DFT results

Task: estimate the PBE+U result for NaFeS2O8 (space group P-3m1).
Answer: lattice constant a 5.153 Å and lattice constant c 6.917 Å

Task: estimate the MACE-MPA-0 (machine-learned potential) result for CaCd2PSb (space group P3m1) (remark: without LO-TO splitting).
Answer: highest zone-center phonon 194 cm⁻¹

Task: estimate the LDA result for Cu$_2$NiAg (space group F$\bar{4}$3m).
Answer: formation energy 0.16 eV per atom

Q: What does PET-OMat-S+D3(BJ) (machine-learned potential) give for InB$_5$N$_6$ (space group P$\bar{6}$2m)?
A: The volume is 9.9 Å³ per atom.

Q: What does PBEsol give for Cs$_4$HgP$_2$ (space group R$\bar{3}$m)?
A: The formation energy is -0.38 eV per atom.

Q: What does r2SCAN give for YHF (space group F$\bar{4}$3m) (remark: without LO-TO splitting)?
A: The highest zone-center phonon is 969 cm⁻¹.

Q: What does PBE give for GaBi (space group Pm$\bar{3}$m)?
A: The lattice constant a is 3.722 Å, the density is 8.976 g/cm³, the mean distance to the nearest neighbour is 3.223 Å and the shortest distance from Bi to another atom is 3.223 Å.

Q: What does LAK give for NbWV2O8 (space group Cmm2)?
A: The magnetic moment is 0.25 μB per atom.

Task: estimate the PBEsol result for ordered HgS$_{0.25}$Se$_{0.75}$ (space group Cm) (in the unit cell of Cd$_4$SSe$_3$).
Answer: mean distance to the nearest neighbour 2.584 Å and mean distance from the Hg site to its 4 nearest neighbours 2.610 Å

Task: estimate the PET-OMAD-S (machine-learned potential) result for Hf$_2$TiC$_3$ (space group Immm).
Answer: bulk modulus 230 GPa

Task: estimate the PBEsol result for CdSnPAs (space group R3m).
Answer: formation energy -0.05 eV per atom

In the lab, unstrained MgSiO3 (enstatite, Pbca) shows a band gap of 8.8 eV (300 K, normal-incidence specular reflectance).
Task: estimate the HSEsol result for clinoenstatite (MgSiO$_3$) (-1.6% (010) biaxial strain).
Answer: calculated band gap 6.74 eV

Q: What does rev-vdW-DF2 give for Ta$_2$W$_2$Se$_5$Te$_3$ (space group P3m1) (+4.5% (0001) biaxial strain)?
A: The lattice constant a is 3.616 Å, the lattice constant c is 26.14 Å, the density is 8.452 g/cm³, the mean distance to the nearest neighbour is 2.661 Å, the shortest distance from Se to its first shell of neighbours is 2.604 Å and the longest distance from Se to its first shell of neighbours is 2.650 Å.

Q: What does GW (G0W0 from PBE) give for Ga$_2$Al$_3$P$_2$As$_3$ (space group Imm2)?
A: The calculated band gap is 2.02 eV.

Q: What does WC give for TaSbO5 (space group P1) (P1 order with 67% unlike pairs) (remark: doubtful: it includes the strain energy of another functional's geometry)?
A: The formation energy is -1.96 eV per atom.

Measurements on VN (NaCl type, Fm-3m) find a band gap of 0 eV (a metal, no gap).
Task: estimate the rSCAN result for VN (space group P6$_3$/mmc).
Answer: calculated band gap 0.00 eV

Q: What does revPBE give for zinc-blende GaN (remark: doubtful: it includes the strain energy of another functional's geometry)?
A: The energy relative to the wurtzite structure is 5.52 meV/atom.

In the lab, AuSn2 (ε, orthorhombic, Pbca) shows a density of 10.07 g/cm³.
Task: estimate the PBEsol result for AuSn$_2$ (space group Fm$\bar{3}$m).
Answer: density 9.687 g/cm³, mean distance to the nearest neighbour 2.892 Å, lattice constant a 6.678 Å and mean distance from the Sn site to its 4 nearest neighbours 2.892 Å

Q: What does mBJ give for ordered Hf$_{0.25}$Zr$_{0.75}$O$_2$ (space group C222)?
A: The electron effective mass is 0.81 electron masses.

Q: What does PBE+U give for Rb$_2$Cd$_3$NiF$_{10}$ (space group P$\bar{1}$)?
A: The volume is 17.5 Å³ per atom.

Q: What does MS2 give for HfTa4C5 (space group C2/m) (-2.4% uniaxial strain along [010])?
A: The density of states within about 0.2 eV of the Fermi level is 0.259 states/eV per atom.

Task: estimate the rSCAN result for ZnIn$_4$SiN$_6$ (space group Cm).
Answer: calculated band gap 0.34 eV

Q: What does r2SCAN give for Zr2TiSiO8 (space group I-4m2) (-2% biaxial strain in the (001) plane)?
A: The calculated smallest direct gap is 3.951 eV.

Task: estimate the PBEsol result for Mo$_4$Re (space group C2/m) (-1% (001) biaxial strain).
Answer: lattice constant a 12.72 Å, lattice constant b 4.365 Å, lattice constant c 2.734 Å, density 12.59 g/cm³, mean distance to the nearest neighbour 2.662 Å and shortest distance from Mo to its first shell of neighbours 2.645 Å

Q: What does PBEsol give for Hg$_3$ZnS$_2$Se$_2$ (space group P3m1)?
A: The density is 7.219 g/cm³, the mean distance to the nearest neighbour is 2.511 Å, the lattice constant a is 4.139 Å, the lattice constant c is 13.79 Å and the mean distance from the Hg site to its 4 nearest neighbours is 2.591 Å.

Task: estimate the PBE result for ordered ZnSe$_{0.75}$Te$_{0.25}$ (space group Cm) (+3% [010] uniaxial strain, lateral dimensions fixed).
Answer: energy relative to the unstrained cell 5.847 meV/atom and uniaxial stress, positive in tension 2.571 GPa

In experiments on SnSSe (alloy, P-3m1), the band gap is 1.59 eV (nanostructure, diffuse reflectance).
Task: estimate the HSE06@PBE result for Janus SnSSe (space group P3m1) (-1.5% biaxial strain in the (0001) plane).
Answer: calculated band gap 1.35 eV

Task: estimate the PBE result for WGeSi (space group I4mm) (-2% (001) biaxial strain).
Answer: density of states within about 0.2 eV of the Fermi level 0.207 states/eV per atom, mean Fermi velocity 4.889 10⁵ m/s, energy relative to the unstrained cell 17.39 meV/atom and mean in-plane stress, positive in tension -9.629 GPa

Experiment gives Ga0.75Al0.25N (alloy, P63mc) a band gap of 3.95 eV (film, 106 nm, 300 K, spectroscopic ellipsometry).
Q: What does revPBE+D3(BJ) give for ordered Ga$_{0.75}$Al$_{0.25}$N (space group Cm) (Cm ordering, 33% unlike pairs)?
A: The calculated smallest direct gap is 2.139 eV.

Experiment gives FeCl2 (R-3m) an ordered moment of 4.2 μB (for Fe, 4.2 K).
Q: What does LDA give for FeCl2 (space group R-3m)?
A: The density of states within about 0.2 eV of the Fermi level is 0.823 states/eV per atom, the mean Fermi velocity is 1.397 10⁵ m/s, the spin polarisation near the Fermi level is -100 % and the largest spin moment on one atom is 3.439 μB.

Q: What does rev-vdW-DF2 give for Hf$_2$Ti$_2$CN$_3$ (space group R$\bar{3}$m) (remark: doubtful: it includes the strain energy of another functional's geometry)?
A: The formation energy is -1.80 eV per atom.

Task: estimate the MACE-MPA-0 (machine-learned potential) result for tetragonal HfO$_2$ (-1% (001) biaxial strain).
Answer: energy relative to the unstrained cell 4.141 meV/atom and mean in-plane stress, positive in tension -6.003 GPa